Computed values

F₆ITl (space group R3̄m, No. 166) was studied in WC, where its V/N equals 18.6 Å³/atom.
BaCa2CuSi2O8 (space group P-3m1) was studied in r2SCAN, where its V/N equals 12.4 Å³/atom.
As measured, Hf2Zn3Al3 (alloy, Pm-3m) has a formation enthalpy of -360.8 kJ/mol (300 K, direct drop calorimetry). Within r2SCAN, Hf₂Zn₃Al₃ intermetallic (space group Pmmm, No. 47) is found to have a ΔHf of -0.40 eV/atom.
CaCu₂GeS₂Se₂ (space group C2, No. 5) was studied in r2SCAN, where its hole conductivity effective mass (directional harmonic mean) equals 0.868 m0.
Within HSE06, MoP₂ (molybdenum phosphide) (space group Pa3̄, No. 205) is found to have a density of states within about 0.4 eV of the Fermi energy of 0.510 states/eV per atom, an electron spin polarization in an energy window around EF of 39.08 %, a max. atomic spin moment ms of 2.079 Bohr magnetons and an energy difference ΔE with respect to the C2/m phase of 700.2 meV atom⁻¹.
Within PBEsol, Lu2TeS (space group R-3m) is found to have a density of states within about 0.2 eV of the Fermi energy of 0.349 states/eV per atom and a Fermi velocity averaged over the Fermi surface of 3.954 10⁵ m/s.
Ag2HgSnS3Se (space group Pm) was studied in SevenNet-0 (machine-learned potential), where its ΔHf equals -0.18 eV/atom.
Xe (space group Fm3̄m, No. 225) (started as R-3m) was studied in HSE06+D3, where its E − E_fcc equals 0.00 meV atom⁻¹.
AsBi₂Ca₆N (space group Fm3̄m, No. 225) was studied in HSE06, where its calculated smallest valence-to-conduction band gap at the same k-point equals 0.900 eV.
Within LAK, NaHg (space group Pm-3m) (at 4 GPa) is found to have a density of states within about 0.4 eV of the Fermi energy of 0.367 states/eV per atom.
BaFeRhO₆ (barium iron rhodium oxide) (space group P312, No. 149) (at 3 GPa) was studied in HSE06 (remark: doubtful), where its magnetization M equals 0.11 Bohr magnetons per atom.
Within HSE06, VCoGe (vanadium cobalt germanide) (space group Pnma, No. 62) is found to have a calculated E_gap of 0.00 eV.
Within PBEsol, AgGe₂H₆K (space group Pm, No. 6) is found to have a CBM effective mass of 0.74 m0.
Al₂MgSe₂Te₂ (space group C2, No. 5) was studied in SCAN, where its CBM effective mass equals 0.31 m0.
Within PBEsol, LuTl₃ intermetallic (space group Pm3̄m, No. 221) is found to have a Fermi velocity averaged over the Fermi surface of 7.600 10⁵ m/s.
Within PBEsol, CsRbCaH₄ (cesium rubidium calcium hydride) (space group Cmcm, No. 63) is found to have a cell parameter a of 6.350 Å, a cell length b of 14.91 Å, a lattice parameter c of 6.348 Å, a D_calc of 2.901 g/cc and an average distance from each atom to its closest neighbor of 2.464 Å.